[PBEsol] KBr2 in C2/m, +1.5% biaxial strain in the (100) plane (remark: without LO-TO splitting): highest optical phonon frequency at Γ = 211 cm-1
[LDA] ordered Zn0.25Hg0.75Se in Amm2: volume per atom = 26.2 Å³/atom
[r²SCAN+D3(BJ)] Sb2AsS2 in C2/m: volume per atom = 24.4 Å³/atom [experimental value: volume 24.04 Å³/atom (diffraction)]
[r2SCAN] Ba4LiAg3P4 in Imm2: harmonic average of the effective mass of holes over crystal directions = 0.185 mₑ, highest phonon frequency at q = 0 for the cell used in the calculation = 366.1 cm-1, enthalpy of mixing ΔH_mix from the P63/mmc end members BaAgP and BaLiP = -0.233 meV atom⁻¹
[HSE06] Ti3MoIr2 in Cmmm, +1% biaxial (001) strain at constant perpendicular cell length: electronic density of states near the Fermi level (within about 0.2 eV) = 0.173 states/eV per atom, energy difference ΔE with respect to the unstrained lattice = 5.310 meV atom⁻¹, average in-plane stress (tensile positive) = 5.623 GPa
[HSE06] MgLaNi2P2 in P-3m1: single-crystal elastic constant C33 = 175.3 GPa, single-crystal elastic constant C44 = 69.76 GPa, isotropic Poisson ratio (VRH) = 0.274, longitudinal wave speed c_L in a polycrystal = 5.953 km/s, transverse elastic wave velocity in the polycrystal = 3.320 km/s, Debye temperature Θ_D from the average sound velocity = 438.4 K
[r²SCAN+SOC] V2MoFe in Fm-3m, in the V2CrFe lattice: net magnetic moment μ = 0.00 μB per atom
[PBEsol] Be2CuGaS4 in I-42m: minimum optical phonon frequency ω_min at the Γ point (imaginary modes negative) = 125.0 cm-1, average ε_∞ = 6.736, isotropically averaged refractive index n(λ → ∞) = 2.595, n_e − n_o = 0.023
[HSEsol] HfTaAlC in P-6m2: theoretical E_gap = 0.00 eV
[PBEsol] W2N in P63/mmc, +1.6% (0001) biaxial strain: minimum optical phonon frequency ω_min at the Γ point (imaginary modes negative) = 38.30 cm-1
[r2SCAN] TaWMoP3 in R3: minimum optical phonon frequency ω_min at the Γ point (imaginary modes negative) = 151.2 cm-1
[AM05] Ti4PtAg in P4/mmm (remark: doubtful: it includes the strain energy of another functional's geometry): formation energy from the elements = -0.36 eV atom⁻¹
[PBEsol] Ga4Al2N3P3 in P3m1: minimum optical phonon frequency ω_min at the Γ point (imaginary modes negative) = 53.60 cm-1
[rVV10] MnS2 in R-3m: electronic density of states near the Fermi level (within about 0.4 eV) = 0.359 states/eV per atom, spin polarization near the Fermi level = -23.61 %, maximum local spin moment = 2.832 Bohr magnetons [experimental value: MnS2 (pyrite, Pa-3): ordered moment 5 μB (for Mn)]
[AM05] NaHClBr in Cm, -0.75% biaxial strain in the (100) plane: theoretical E_gap = 4.69 eV
[SevenNet-0 (machine-learned potential)] MgInBr2Cl in P4/mmm, ε_[110] = +3%, uniaxial: volume per atom = 29.0 Å³/atom